Calculated properties

Formula & Space group & Case & Theory & Remark & Result & measured \\
\hline
rock-salt NaBr & Fm-3m & +2% biaxial strain in the (111) plane & HSE06@PBE & - & calculated band gap 5.13 eV & unstrained NaBr (Fm-3m): band gap 7.1 eV \\
GaPbY & F-43m, cubic & - & DFT (PBEsol) & without LO-TO splitting & highest zone-center phonon frequency 160 cm-1 & - \\
H4NbTi & P4/mmm, tetragonal & - & DFT (PBEsol) & - & density 5.467 g/cm³; mean distance to the nearest neighbour 1.912 Å; mean distance from Ti to its 8 nearest neighbours 1.905 Å; mean distance from Nb to its 8 nearest neighbours 1.947 Å & - \\
O8SiSn3 & Immm, orthorhombic & - & PET-OMAD-S (machine-learned potential) & - & volume 11.1 Å³/atom & - \\
In3PSb2 & Imm2, orthorhombic & - & PET-OMAD-S (machine-learned potential) & - & formation energy -0.10 eV/atom & - \\
wurtzite OZn & - & - & PET-OMat-S (machine-learned potential) & - & volume 12.4 Å³/atom & volume 11.90 Å³/atom (298 K, diffraction) \\
Ag2S & Pn-3m, cubic & - & DFT (r2SCAN) & doubtful & volume 26.0 Å³/atom & Ag2S (P21/c): volume 18.90 Å³/atom (diffraction) \\
AuSn3 & Pm-3m, cubic & - & DFT (PBE) & - & bulk modulus 60 GPa & - \\
hexagonal CW & - & +2.4% [0001] uniaxial strain & DFT (PBEsol) & - & mean transverse strain -0.426 % & - \\
AlBAs2 & P-4m2 & - & DFT (PBEsol) & - & lattice constant a 3.647 Å; lattice constant c 5.422 Å; density 4.319 g/cm³; mean distance to the nearest neighbour 2.216 Å; shortest distance from Al to its first shell of neighbours 2.404 Å; longest distance from Al to its first shell of neighbours 2.404 Å & - \\
zinc-blende ZnS & F-43m & - & PW91 & - & calculated smallest direct gap 2.204 eV & band gap 3.6 eV (β, 0 K) \\
AlRuTa2 & I4/mmm, tetragonal & same cell size and shape as Ta2RuCu & BLYP & - & density of states within about 0.2 eV of the Fermi level 1.015 states/eV per atom; mean Fermi velocity 3.903 10⁵ m/s & - \\